{"formula": "K3NaSe4Zr", "sg": "P-43m", "xc": "r2SCAN meta-GGA", "remark": "without LO-TO splitting", "highest phonon wavenumber at q = 0 (without LO–TO splitting) [cm-1]": 265}
{"formula": "BaBeHSb", "sg": "P3m1", "xc": "DD-r²SCANH", "theoretical band gap E_g [eV]": 2.03}
{"formula": "Al2N4ScY", "sg": "P4mm", "xc": "DFT (PBEsol)", "remark": "doubtful: the gap is so narrow that the bands may be crossed or inverted", "theoretical direct band gap [eV]": 0.137}
{"formula": "Ir2O8TaV", "sg": "Immm", "case": "+1% biaxial strain in the (001) plane, other dimensions held", "xc": "r2SCAN meta-GGA", "density of states N(E) averaged over approximately E_F ± 0.4 eV [states/eV per atom]": 0.314, "electron spin polarization in an energy window around E_F [%]": 29.37, "largest local spin magnetic moment μ_spin [μB]": 1.130, "strain energy [meV per atom]": 4.790, "average in-plane stress (σ_xx + σ_yy)/2 (tensile > 0) [GPa]": 6.929}
{"formula": "Ge2LaMn2N", "sg": "Cmmm", "case": "+2% biaxial strain in the (001) plane, other dimensions held", "xc": "HSE03", "magnetic moment per atom [μB/atom]": 0.00}
{"formula": "Ga3N4Y", "sg": "Pmm2", "case": "on the lattice of InGa3N4", "xc": "SevenNet-0 (machine-learned potential)", "remark": "without LO-TO splitting", "highest phonon wavenumber at q = 0 (without LO–TO splitting) [cm-1]": 637}
{"formula": "Cu5MoNbTi", "sg": "P4/mmm", "xc": "DFT (PBEsol)", "density of states N(E) averaged over approximately E_F ± 0.2 eV [states/eV per atom]": 0.850, "G_VRH [GPa]": 62.74, "E_Hill [GPa]": 168.7, "single-crystal elastic constant C11 [GPa]": 229.5, "single-crystal elastic constant C12 [GPa]": 162.9, "single-crystal elastic constant C13 [GPa]": 154.2}
{"formula": "Cs4Na4PoTe3", "sg": "I4mm", "xc": "DFT (PBEsol)", "min. optical phonon freq. at Γ (imag. as negative) [cm-1]": 36.49}
{"formula": "Mg2Ru2Y", "sg": "I4/mmm", "xc": "DFT-LDA", "magnetic moment per atom [μB/atom]": 0.01}
{"formula": "SrZnSeO5", "sg": "C2/c", "xc": "r²SCAN+D3(BJ)-ATM", "direction-averaged hole mass m_h (harmonic mean) [m_e]": 2.122}
{"formula": "MoPbSn", "sg": "Ima2", "xc": "DFT (PBEsol)", "longitudinal sound velocity v_l (polycrystalline) [km s⁻¹]": 4.442, "shear sound speed (polycrystalline) [km s⁻¹]": 2.592, "elastic Debye temperature θ_D [K]": 309.1}
{"formula": "In2MgN4Sn", "sg": "I-42m", "case": "on the lattice of MgGa2SnN4", "xc": "PET-OMat-S (machine-learned potential)", "min. optical phonon freq. at Γ (imag. as negative) [cm-1]": 124.6}
{"formula": "LiRhSbY", "sg": "F-43m", "xc": "DFT (PBEsol)", "single-crystal elastic constant C44 [GPa]": 69.17, "ν_H": 0.276, "longitudinal sound velocity v_l (polycrystalline) [km s⁻¹]": 4.920, "shear sound speed (polycrystalline) [km s⁻¹]": 2.735, "elastic Debye temperature θ_D [K]": 348.3}
{"formula": "AlSb", "case": "+0.75% shear strain between [110] and [001]", "xc": "DFT (PBEsol)", "remark": "without LO-TO splitting", "highest phonon wavenumber at q = 0 (without LO–TO splitting) [cm-1]": 313, "experiment": "unstrained AlSb (F-43m): highest zone-centre phonon 319 cm⁻¹ (infrared reststrahlen reflectivity)"}
{"formula": "CaZnGa2Al", "sg": "I-4m2", "case": "+3% biaxial strain in the (001) plane", "xc": "r2SCAN meta-GGA", "remark": "without LO-TO splitting", "highest phonon wavenumber at q = 0 (without LO–TO splitting) [cm-1]": 269}
{"formula": "CdZn5SSe5", "sg": "Cm", "xc": "HSE06 hybrid DFT", "volume per atom [Å³/atom]": 23.5}